Computed values

## 2H-AlN
MEAM (force field) results
remark: without LO-TO splitting
highest zone-center phonon: 803 cm-1
experiment: AlN (F-43m): highest zone-centre phonon 646 cm⁻¹ (film, infrared spectroscopic ellipsometry)

## HfSn4S8Se2 [P3m1]
PET-MAD-S 1.6+D3(BJ) (machine-learned potential) results
remark: without LO-TO splitting
highest zone-center phonon: 362 cm-1